Gd2SbO2 (I4/mmm): calculated and measured properties

Lattice constant c. In the lab it is 13.277 Å (single crystal, 293 K, single-crystal X-ray diffraction). Calculations give 13.28 Å with PBEsol.

Lattice constant a. In the lab it is 3.89 Å (single crystal, 293 K, single-crystal X-ray diffraction). Calculations give 3.844 Å with PBEsol.